Computed values

tetragonal CoNiRu (I4mm)
functional: DFT (PBEsol)
ρ_calc: 10.66 g/cm3
mean distance to the closest neighbouring atom: 2.478 Å
unit-cell parameter a: 2.552 Å
unit-cell edge length c: 10.47 Å
average distance from the Ru site to its 12 nearest neighbors: 2.536 Å

orthorhombic Ge3PtS2Se2 (Imm2)
functional: DFT (PBE)
ρ_calc: 6.627 g/cm3
mean distance to the closest neighbouring atom: 2.573 Å
unit-cell parameter a: 5.421 Å
lattice parameter b: 5.463 Å
unit-cell edge length c: 10.74 Å
average distance from the Pt site to its 5 nearest neighbors: 2.631 Å

monoclinic AlGa3N4 (Cc)
functional: DFT (PBEsol)
ρ_calc: 5.446 g/cm3
mean distance to the closest neighbouring atom: 1.917 Å
unit-cell parameter a: 6.325 Å
lattice parameter b: 10.96 Å
unit-cell edge length c: 6.035 Å
conventional-cell β: 121.6 °

orthorhombic Li3NaSe2 (Cmme)
functional: DFT (PBEsol)
ρ_calc: 1.961 g/cm3
mean distance to the closest neighbouring atom: 2.430 Å
unit-cell parameter a: 7.731 Å
lattice parameter b: 9.111 Å
unit-cell edge length c: 9.702 Å
average distance from the Na site to its 2 nearest neighbors: 2.725 Å

tetragonal MgO3Zr (I4/mcm)
functional: DFT (PBE)
ρ_calc: 4.276 g/cm3
mean distance to the closest neighbouring atom: 2.123 Å
unit-cell parameter a: 5.626 Å
unit-cell edge length c: 8.024 Å
average distance from the Mg site to its 12 nearest neighbors: 2.853 Å

β-Co
functional: DFT (PBEsol)
ρ_calc: 9.451 g/cm3
mean distance to the closest neighbouring atom: 2.447 Å
unit-cell parameter a: 3.460 Å
average distance from the Co site to its 12 nearest neighbors: 2.447 Å
experiment: density = 8.8 g/cm³ (fcc, 298 K), a = 3.54 Å (γ, fcc, high-temperature phase)

delafossite AgO2Sc (R-3m)
functional: DFT (PBE)
ρ_calc: 5.413 g/cm3
mean distance to the closest neighbouring atom: 2.100 Å
unit-cell parameter a: 3.241 Å
unit-cell edge length c: 18.69 Å
average distance from the Sc site to its 6 nearest neighbors: 2.135 Å
experiment: a = 3.211, c = 18.538 Å (3-layer polytype, powder)

B2 LuMg (Pm-3m)
functional: DFT (PBE)
ρ_calc: 6.377 g/cm3
mean distance to the closest neighbouring atom: 3.230 Å
unit-cell parameter a: 3.730 Å
average distance from the Mg site to its 8 nearest neighbors: 3.230 Å
experiment: a = 3.7 Å (CsCl type)

RhCu (P-6m2)
functional: DFT (PBE)
ρ_calc: 10.38 g/cm3
mean distance to the closest neighbouring atom: 2.653 Å
unit-cell parameter a: 2.668 Å
unit-cell edge length c: 4.321 Å
shortest Rh nearest-neighbor distance: 2.653 Å

cubic IrRu3 (Pm-3m)
functional: DFT (PBEsol)
ρ_calc: 15.20 g/cm3
mean distance to the closest neighbouring atom: 2.674 Å
unit-cell parameter a: 3.782 Å
average distance from the Ir site to its 12 nearest neighbors: 2.674 Å

wurtzite GaN
functional: DFT (PBEsol)
ρ_calc: 6.113 g/cm3
mean distance to the closest neighbouring atom: 1.946 Å
unit-cell parameter a: 3.183 Å
unit-cell edge length c: 5.185 Å
average distance from the Ga site to its 4 nearest neighbors: 1.947 Å
experiment: density = 6.1 g/cm³ (298 K), a = 3.189, c = 5.186 Å (wurtzite, single crystal, 5e+19 carriers per cm³, 298 K, high-pressure grown platelets)

Ba2SrZr3O9 (P4/mmm)
functional: DFT (r2SCAN)
ρ_calc: 5.879 g/cm3
mean distance to the closest neighbouring atom: 2.259 Å
unit-cell parameter a: 4.188 Å
unit-cell edge length c: 12.56 Å
average distance from the Zr site to its 6 nearest neighbors: 2.094 Å

orthorhombic CoMn3Ni4 (Cmmm)
functional: DFT (PBE)
ρ_calc: 7.973 g/cm3
mean distance to the closest neighbouring atom: 2.509 Å
unit-cell parameter a: 5.296 Å
lattice parameter b: 13.55 Å
unit-cell edge length c: 2.661 Å
average distance from the Co site to its 12 nearest neighbors: 2.548 Å

tetragonal FeMnNiPt (P4mm)
functional: DFT (r2SCAN)
ρ_calc: 11.47 g/cm3
mean distance to the closest neighbouring atom: 2.551 Å
unit-cell parameter a: 2.767 Å
unit-cell edge length c: 6.897 Å
average distance from the Pt site to its 12 nearest neighbors: 2.716 Å

Au (Fm-3m), +0.8% uniaxial strain along [001]
functional: DFT (PBEsol)
ρ_calc: 19.23 g/cm3
mean distance to the closest neighbouring atom: 2.876 Å
shortest Au–X distance (X in the first shell): 2.876 Å
distance from Au to its farthest first-shell neighbor: 2.893 Å
mean lateral strain ε_lat: -0.369 %
experiment: unstrained Au (Fm-3m): density = 19.3 g/cm³ (pure)

monoclinic Al4As2PSb (Pm)
functional: DFT (PBE)
ρ_calc: 3.501 g/cm3
mean distance to the closest neighbouring atom: 2.467 Å
unit-cell parameter a: 5.791 Å
lattice parameter b: 4.098 Å
unit-cell edge length c: 8.206 Å
conventional-cell β: 90.03 °

rock-salt InP (Fm-3m)
functional: DFT (PBE)
ρ_calc: 5.698 g/cm3
mean distance to the closest neighbouring atom: 2.770 Å
unit-cell parameter a: 5.539 Å
shortest In nearest-neighbor distance: 2.770 Å
experiment: InP (zincblende, F-43m): density = 4.783 g/cm³

hexagonal Cu2S6TeV3 (P-62m)
functional: DFT (r2SCAN)
ρ_calc: 4.979 g/cm3
mean distance to the closest neighbouring atom: 2.329 Å
unit-cell parameter a: 5.496 Å
unit-cell edge length c: 7.647 Å
average distance from the Cu site to its 2 nearest neighbors: 2.306 Å

trigonal Co2CuIn (P3m1)
functional: DFT (PBE)
ρ_calc: 8.591 g/cm3
mean distance to the closest neighbouring atom: 2.547 Å
unit-cell parameter a: 2.803 Å
unit-cell edge length c: 8.417 Å
average distance from the In site to its 12 nearest neighbors: 2.815 Å

trigonal Al2BiO6Sc (P-3m1)
functional: DFT (r2SCAN)
ρ_calc: 5.824 g/cm3
mean distance to the closest neighbouring atom: 1.936 Å
unit-cell parameter a: 3.339 Å
unit-cell edge length c: 11.93 Å
average distance from the Sc site to its 6 nearest neighbors: 2.153 Å

cubic perovskite NbO3Sr, -2% strain applied along the [001] axis
functional: DFT (PBEsol)
ρ_calc: 5.919 g/cm3
mean distance to the closest neighbouring atom: 2.158 Å
shortest Sr–X distance (X in the first shell): 2.819 Å
distance from Sr to its farthest first-shell neighbor: 2.853 Å
mean lateral strain ε_lat: 0.426 %

trigonal ClCu2Sb (P3m1)
functional: PBE+D3(BJ)
ρ_calc: 5.378 g/cm3
mean distance to the closest neighbouring atom: 2.392 Å
unit-cell parameter a: 3.945 Å
unit-cell edge length c: 19.54 Å
average first-shell bond length around the Cl site: 2.540 Å

tetragonal Mn2Ni3Pd3 (P4mm)
functional: DFT (PBEsol)
ρ_calc: 9.979 g/cm3
mean distance to the closest neighbouring atom: 2.532 Å
unit-cell parameter a: 3.724 Å
unit-cell edge length c: 7.262 Å
average distance from the Pd site to its 12 nearest neighbors: 2.663 Å

trigonal Ga2Pb2Te5 (P-3m1)
functional: rVV10
ρ_calc: 6.981 g/cm3
mean distance to the closest neighbouring atom: 3.066 Å
unit-cell parameter a: 4.405 Å
unit-cell edge length c: 16.87 Å
average distance from the Pb site to its 6 nearest neighbors: 3.253 Å